{"formula": "MgIn2Te4", "sg": "I-4", "xc": "DD-r²SCANH with spin-orbit coupling", "calculated E_gap [eV]": 2.05}
{"formula": "BaGaF5", "sg": "P212121", "xc": "hybrid DFT (HSE06)", "calculated E_gap [eV]": 8.54}
{"formula": "PrRhO3", "sg": "Pnma", "xc": "hybrid DFT (HSE06)", "remark": "4f levels left out", "calculated E_gap [eV]": 2.20}
{"formula": "Mg2MnF6", "sg": "P42/mnm", "xc": "r²SCAN+rVV10", "calculated E_gap [eV]": 3.47}
{"formula": "La3Re2O9", "sg": "P-1", "xc": "DFT (r2SCAN)", "calculated E_gap [eV]": 0.42}
{"formula": "Ca23SnGe4O32", "sg": "Amm2", "xc": "hybrid DFT (HSE06)", "calculated E_gap [eV]": 2.07}
{"formula": "Fe5(PO4)4", "sg": "P-1", "xc": "DFT (r2SCAN)", "calculated E_gap [eV]": 0.34}
{"formula": "Zn3Se2S", "sg": "Cc", "xc": "r²SCAN+rVV10", "calculated E_gap [eV]": 2.11}
{"formula": "Rb2SrBr4", "sg": "Cmce", "xc": "DFT (r2SCAN)", "calculated E_gap [eV]": 4.78}
{"formula": "monoclinic Co3Se4", "xc": "DFT (r2SCAN)", "calculated E_gap [eV]": 0.00}
{"formula": "MgCd2ZnSe4", "sg": "I-42m", "xc": "hybrid DFT (HSE06)", "calculated E_gap [eV]": 2.19}
{"formula": "La2(SO4)3", "sg": "R-3c", "xc": "DFT (r2SCAN)", "calculated E_gap [eV]": 5.49}
{"formula": "TbAl", "sg": "Cmcm", "case": "no spin", "xc": "DFT (r2SCAN)", "remark": "4f levels left out", "calculated E_gap [eV]": 0.00}
{"formula": "LiCd2InSe4", "sg": "Pmn21", "xc": "hybrid DFT (HSE06)", "calculated E_gap [eV]": 2.13}
{"formula": "La2B4O9", "sg": "P-1", "xc": "hybrid DFT (HSE06)", "calculated E_gap [eV]": 6.90}
{"formula": "Ca3AlAs3", "sg": "Pnma", "xc": "r²SCANh", "calculated E_gap [eV]": 1.52}
{"formula": "YMoO3", "sg": "Pnma", "xc": "r²SCAN+U+rVV10", "calculated E_gap [eV]": 3.10}
{"formula": "LaMg6Sn2", "sg": "C2/m", "xc": "DFT (r2SCAN)", "calculated E_gap [eV]": 0.00}
{"formula": "bixbyite-type Fe2O3", "xc": "r²SCAN+U", "calculated E_gap [eV]": 2.12, "measured": "band gap = 1.9 eV (β)"}
{"formula": "MgTlAs", "sg": "P4/nmm", "xc": "optB86b-vdW", "calculated E_gap [eV]": 0.12}
{"formula": "YZnAsO", "sg": "P4/nmm", "xc": "hybrid DFT (HSE06)", "calculated E_gap [eV]": 1.80, "measured": "band gap = 1.9 eV (optical)"}
{"formula": "hexagonal Bi2Ge2Te5", "sg": "P-3m1", "xc": "hybrid DFT (HSE06)", "calculated E_gap [eV]": 0.99}
{"formula": "Al10Ge2O19", "sg": "Pm", "xc": "DD-r²SCANH with spin-orbit coupling", "calculated E_gap [eV]": 6.57}
{"formula": "Li2TeCl6", "sg": "P321", "xc": "hybrid DFT (HSE06)", "calculated E_gap [eV]": 3.78}
{"formula": "Pb7HgTi12O32", "sg": "Cm", "case": "start: r²SCAN", "xc": "GW (G₀W₀@r²SCAN)", "calculated E_gap [eV]": 2.99}
{"formula": "tetradymite (Bi2Te2S)", "sg": "R-3m", "xc": "hybrid DFT (HSE06)", "calculated E_gap [eV]": 0.84, "measured": "band gap = 0.22 eV (polycrystal, from the Seebeck coefficient against temperature)"}
{"formula": "KCu2VS4", "sg": "Ama2", "xc": "DD-r²SCANH with spin-orbit coupling", "calculated E_gap [eV]": 2.47}
{"formula": "K2MnF8", "sg": "Pnma", "xc": "hybrid DFT (HSE06)", "calculated E_gap [eV]": 2.05}
{"formula": "chalcopyrite AgGaS2", "sg": "I-42d", "xc": "an optimally tuned hybrid with spin-orbit coupling", "calculated E_gap [eV]": 2.60, "measured": "band gap = 2.55 eV (chalcopyrite)"}
{"formula": "Mg2HgZnS4", "sg": "I-42m", "xc": "hybrid DFT (HSE06)", "calculated E_gap [eV]": 2.80}
{"formula": "post-perovskite MgGeO3", "sg": "Cmcm", "xc": "hybrid DFT (HSE06)", "calculated E_gap [eV]": 4.77, "measured": "MgGeO3 (Pbca): optical gap = 5.68 eV (polycrystal, 295 K, diffuse reflectance)"}
{"formula": "AlSiCN", "sg": "P3m1", "xc": "DD-r²SCANH", "calculated E_gap [eV]": 5.04}